First-principles data

| compound | symmetry | system | experimental value | theory | remark | result |
|---|---|---|---|---|---|---|
| monoclinic Li5SbO5 | C2/m, #12 | uniaxially strained by -3% along [001] | unstrained Li5SbO5 (C2/m): volume = 9.64 Å³/atom (diffraction) | PBEsol | - | volume 9.5 Å3/atom |
| rock-salt HfN | Fm-3m, #225 | - | - | LDA | without LO-TO splitting | highest-frequency Γ mode without LO–TO splitting 520 cm⁻¹ |
| hexagonal ordered W0.75Mo0.25S2 | P-6m2, #187 | (0001) biaxial strain, ε = +3% | W0.75Mo0.25S2 (alloy, P63/mmc): band gap = 2.27 eV (1 layer, 300 K, scanning tunnelling spectroscopy) | GFN1-xTB (tight binding) | - | theoretical electronic band gap 0.26 eV |
| rhombohedral AuCrC2O6 | R-3, #148 | - | - | MACE-MPA-0 (machine-learned potential) | doubtful: it relaxed to a cell whose proportions differ from the given one's by over 8% | volume 11.8 Å3/atom |
| In4TeSe2S | Cm | - | - | r2SCAN+rVV10 | doubtful: it includes the strain energy of another functional's geometry | heat of formation -0.51 eV atom⁻¹ |
| trigonal Mg2CdZn3Se6 | P3m1, #156 | (11-20) biaxial strain, ε = +1% | - | PBEsol | - | εzz (z normal to the (11-20) plane) -0.935 % |
| SiNb2N3 | P-3m1 | -1.2% biaxial strain in the (0001) plane | - | SevenNet-l3i5 (machine-learned potential) | - | E(ε) − E(0) 5.442 meV per atom; average of the two in-plane principal stresses (tension taken as positive) -7.397 GPa |
| tetragonal SrO | P4/nmm, #129 | - | SrO (Fm-3m): volume = 17.18 Å³/atom (diffraction) | LDA | - | volume 15.5 Å3/atom |
| beta′-MgAg | - | - | - | WC | - | average DOS within approximately ±0.2 eV of the Fermi level 0.277 states/eV per atom; Fermi velocity averaged over the Fermi surface 13.23 10⁵ m/s |
| trigonal B3AlN2As2 | P3m1, #156 | - | - | PBEsol | - | heat of formation -0.19 eV atom⁻¹ |
| orthorhombic ordered In0.875Al0.125As | Pmm2, #25 | - | - | HSE06 | - | theoretical electronic band gap 0.67 eV |
| monoclinic SnSi5Ge6 | Cm, #8 | - | - | WC | - | volume 22.8 Å3/atom |